B substituting for N (next to 4 Nb and 2 Ta) in TaNbN2 (space group Imm2) (12.5% B) was studied in r2SCAN+SOC (remark: doubtful), where its electronic DOS in a window of about ±0.4 eV centered on the Fermi energy equals 0.337 states/eV per atom.

Within PBE, a neutral S-on-Se antisite (site 1 of 2) in Nb2S3Se (space group P3m1) (36-atom cell) (remark: doubtful) is found to have an electronic DOS in a window of about ±0.4 eV centered on the Fermi energy of 0.679 states/eV per atom.

Within PBE+D3(BJ), the (101̄0) hexagonal BaCu surface (space group P6₃/mmc) (7.7 Å thick film) is found to have an electronic DOS in a window of about ±0.2 eV centered on the Fermi energy of 0.777 states/eV per atom.

Within SevenNet-0 (machine-learned potential), Pb incorporated on the Sb sublattice in trigonal Ge₂SbGaTe₅ (space group P3m1) (1 out of 4) (remark: doubtful: it includes the strain energy of another functional's geometry) is found to have a substitution energy E_sub of -0.24 eV.

A neutral vacant Al site (site 3 of 4) in kyanite (Al₂SiO₅) (cell size N_atoms = 32) was studied in HSE06, where its calculated largest gap near E_F equals 5.101 eV, its calculated energy of the lowest unoccupied state relative to the highest occupied state equals 0.000 eV, its net spin magnetic moment per cell equals 3 Bohr magnetons and its largest local magnetic moment (spin contribution) equals 0.470 Bohr magnetons. Experimentally, undoped Al2SiO5 (kyanite, P-1) has a band gap of 9.4 eV (300 K, normal-incidence specular reflectance).

A neutral Ti-on-Ag antisite (next to 2 Ag, 3 Ge, 1 Si and 6 Ti) in Ag2Ti2SiGe (space group Pmn21) (24-atom cell) was studied in r²SCAN, where its electronic DOS in a window of about ±0.4 eV centered on the Fermi energy equals 0.666 states/eV per atom.

orthorhombic dinickel silicide (Ni₂Si) (space group Pnma) was studied in PBE, where its average volume per atom equals 11.0 Å³ per atom. When Ni2Si (Pnma) is measured, the volume is 10.92 Å³/atom (diffraction).

Within PET-OMat-S (machine-learned potential), Al incorporated on the Si sublattice in 3C-silicon carbide (1 out of 27) is found to have a substitution energy E_sub of 1.36 eV.

Within LAK, the (010) surface of AgAlO2 (space group Pna21) (10.3 Å film) is found to have a calculated band-gap energy of 1.25 eV. As measured, bulk AgAlO2 (Pna21) has a band gap of 2.8 eV (powder).

A neutral vacant Ge site (site 6 of 6) in monoclinic ordered Sn₀.₂₅Si₀.₂₅Ge₀.₅ (space group Pm) (supercell size: 24 atoms, reference: pure elements) was studied in PET-OMAD-S (machine-learned potential), where its defect formation enthalpy ΔH_f equals 1.46 eV.

A sheet of CdTeMoO6 (space group P-421m) (1 layer) was studied in rev-vdW-DF2 (remark: doubtful), where its directional harmonic mean hole mass ⟨1/m_h*⟩⁻¹ equals 2.401 m_0.

A sheet of PtSSe (space group P-3m1) (1 layer) was studied in PBE+D3(BJ) (remark: doubtful), where its CBM depth below vacuum equals 4.79 eV.

trigonal HfSeTe (space group P3m1) was studied in LDA, where its electronic DOS in a window of about ±0.2 eV centered on the Fermi energy equals 0.238 states/eV per atom and its average Fermi velocity equals 4.329 10⁵ m/s.

monoclinic NbWS₃Se (space group Cm) was studied in PBE+D3(BJ), where its formation enthalpy equals -0.97 eV per atom.

Within PBE+D3(BJ), Sb substituting for Te in Sn2S2SeTe (space group P3m1) (1 in 4) is found to have an electronic DOS in a window of about ±0.4 eV centered on the Fermi energy of 0.256 states/eV per atom.

Within PBEsol, the (001) monoclinic ordered Hf₀.₅Zr₀.₅O₂ surface (space group P2₁) (10.6 Å thick film) is found to have a calculated band-gap energy of 3.12 eV.

Within PBEsol, monoclinic ordered In₀.₄Ga₀.₆As (space group C2) is found to have a formation enthalpy of -0.26 eV per atom.

the (100) orthorhombic ordered PdSn₀.₅Ge₀.₅ surface (space group Pmn2₁) (5.3 Å thick film) was studied in PBEsol (remark: doubtful: it includes the strain energy of another functional's geometry), where its γ_surf equals 1.22 J m-2.

monoclinic TiNbAl₆ (space group C2/m) was studied in PBE, where its electronic DOS in a window of about ±0.4 eV centered on the Fermi energy equals 0.317 states/eV per atom.

rhombohedral WSSe (space group R3m) was studied in HSE06@PBE, where its calculated min. direct gap equals 2.345 eV. As measured, WSSe (alloy, P63/mmc) has an optical gap of 1.77 eV (1 layer, micro-photoluminescence peak).

A two-dimensional structure of tetragonal lithium hydroxide (LiOH) (space group P4/nmm) (4-layer slab) was studied in r2SCAN+D3(BJ), where its valence band maximum below the vacuum level equals 5.22 eV.

Pb incorporated on the In sublattice (site 1 of 2) in trigonal ordered In₀.₅Ga₀.₂₅Al₀.₂₅Sb (space group P3m1) (ε_biaxial = -2.4%, strain plane (0001) in the ordered-cell basis, doping level 1/8) was studied in PBEsol, where its lattice parameter a equals 4.356 Å, its unit-cell parameter c equals 15.01 Å, its ⟨d_NN⟩ (dopant site, 4-fold coordination) equals 2.896 Å and its volume change per atom equals 0.828 %.

orthorhombic CoNiRu (space group Imm2) was studied in PBEsol, where its electronic DOS in a window of about ±0.2 eV centered on the Fermi energy equals 1.227 states/eV per atom and its average Fermi velocity equals 2.542 10⁵ m/s.

rhombohedral ordered In₀.₄Ga₀.₄Al₀.₂P (space group R3m) was studied in PBEsol, where its directional harmonic mean hole mass ⟨1/m_h*⟩⁻¹ equals 0.237 m_0, its G_VRH equals 40.87 GPa, its modulus of elasticity (Hill average) equals 104.0 GPa, its elastic stiffness coefficient c11 equals 136.4 GPa and its elastic stiffness coefficient c12 equals 47.71 GPa.